| compound | space group | case | method | remark | result | experiment |
|---|---|---|---|---|---|---|
| ordered Ge0.5Si2.5N4 | No. 6 | (001) biaxial strain, ε = +1.5% | PET-OMat-S (machine-learned potential) | - | volume 11.2 Å³ per atom | - |
| WGeSi | I4mm | at 3 GPa | r2SCAN | - | lattice constant a 3.252 Å; lattice constant c 7.960 Å; density 11.23 g/cm³; mean distance to the nearest neighbour 2.612 Å; shortest distance from Ge to its first shell of neighbours 2.606 Å; longest distance from Ge to its first shell of neighbours 2.679 Å | - |
| C2Si3 | No. 8 | - | r2SCAN | - | density of states within about 0.2 eV of the Fermi level 0.111 states/eV per atom | - |
| ScPb2TaO6 (scandium lead tantalum oxide) | No. 38 | - | TPSS | - | hole mass (harmonic mean over directions) 0.582 m_e | - |
| Y2GaAlAs4 | Cm | - | PBE | - | hole mass (harmonic mean over directions) 1.270 m_e | - |
| Nb4S6SeTe | No. 156 | - | rev-vdW-DF2 | doubtful: it includes the strain energy of another functional's geometry | formation energy -1.05 eV per atom | - |
| BaSrZr2O6 | Imm2 | - | PBEsol | - | mean electron effective mass 0.67 electron masses | - |
| antifluorite potassium selenide | - | - | PBEsol | - | lowest optical phonon at the zone centre (negative if imaginary) 120.7 cm⁻¹; mean electronic relative permittivity 3.360; long-wavelength refractive index (mean over directions) 1.833; birefringence (extraordinary less ordinary index) 0.000 | - |
| Cd5Zn3SSe7 | No. 160 | (0001) biaxial strain, ε = -2.4% | PBEsol | - | energy relative to the unstrained cell 9.550 meV/atom; mean in-plane stress, positive in tension -2.381 GPa | - |
| PtPdSi2 (platinum palladium silicide) | No. 11 | - | PET-OMat-S (machine-learned potential) | - | shear modulus (Hill average) 64.69 GPa; Young's modulus (Hill average) 170.6 GPa | - |
| ordered Ca0.25Ba0.75O2 | No. 148 | - | r2SCAN | doubtful: it includes the strain energy of another functional's geometry | formation energy -1.95 eV per atom | - |
| Ti2MoAlC2 | P63mc | - | PET-OMat-S (machine-learned potential) | - | formation energy -0.67 eV per atom | - |
| Nb2WTiO8 | Pm | +1.6% biaxial strain in the (001) plane | PBE | - | density of states within about 0.4 eV of the Fermi level 0.528 states/eV per atom; mean in-plane stress, positive in tension 4.204 GPa | - |
| pyrochroite H2MnO2 | - | - | rev-vdW-DF2 | not the ground state | volume 8.8 Å³ per atom | volume 8.20 Å³/atom (300 K, diffraction) |
| BaSrHfPbO6 | No. 216 | - | PBEsol | doubtful | hole mass (harmonic mean over directions) 1.213 m_e | - |
| Fe3PtSeTe3 | No. 156 | - | PBE | - | net magnetic moment 0.56 μB per atom | - |